DFT results

| Formula | Space group | System | Theory | Result | experiment |
|---|---|---|---|---|---|
| 4H-silicon carbide | - | (11-20)-plane biaxial strain: -0.5% | DFT-HSE06 | calculated lowest direct band-gap energy E_dir 4.407 eV | unstrained SiC (cubic, F-43m): smallest direct gap 6.0 eV (300 K) |
| rhombohedral ordered Cd0.25Zn0.75S | R3m, rhombohedral | at a pressure of 3 GPa | DD-r2SCANH | calculated lowest direct band-gap energy E_dir 3.352 eV | Cd0.25Zn0.75S (alloy, P63mc): band gap 3.2 eV (film, optical absorption) |
| trigonal Al2BP2As | P3m1, trigonal | (0001)-plane biaxial strain: +1% | DFT-HSE06 | calculated lowest direct band-gap energy E_dir 1.950 eV | - |
| Sn3PO4F3 | R3 | - | B1WC | calculated lowest direct band-gap energy E_dir 4.991 eV | optical gap 4.31 eV (at room temperature, by diffuse reflectance, on a powder) |
| triclinic ordered Mg0.5Zn0.5Se0.5S0.5 | P1, triclinic | - | B3LYP | calculated lowest direct band-gap energy E_dir 3.276 eV | - |
| tetragonal CdFr2H4 | I4/mmm, tetragonal | shear strain of +5.4% between the [001] and [110] directions | DFT-HSE06 | calculated lowest direct band-gap energy E_dir 2.593 eV; ΔE vs. the undeformed cell 1.136 meV atom⁻¹; shear stress component 0.320 GPa | - |
| tetragonal ordered Mg0.2Zn0.8Se0.4Te0.6 | I-4m2, tetragonal | -2.4% [001] uniaxial strain | PBEsol+U | calculated lowest direct band-gap energy E_dir 1.163 eV | - |
| InAlN2 | P3m1 | +1% uniaxial strain along [0001] | HSE06@PBE | calculated lowest direct band-gap energy E_dir 1.962 eV | Al0.5In0.5N (alloy, wurtzite, P63mc): optical gap 2.56 eV (film, sputtered on sapphire, degenerate n-type 10^20-10^21 cm-3, Burstein-Moss shifted) |
| orthorhombic ZrAg2SeTe2 | Cmc21, orthorhombic | - | DFT-HSE06 | calculated lowest direct band-gap energy E_dir 0.676 eV | - |
| tetragonal AuH4WNS4 | I-4, tetragonal | in the AgH4WNS4 lattice | SCAN+rVV10 | calculated lowest direct band-gap energy E_dir 1.839 eV | - |
| trigonal GaBP2 | P3m1, trigonal | (10-10) plane strained biaxially by +2.4%, remaining dimensions unchanged | DFT-HSE06 | calculated lowest direct band-gap energy E_dir 1.698 eV | - |
| cubic PtSTe | F-43m, cubic | - | HISS | calculated lowest direct band-gap energy E_dir 1.750 eV | - |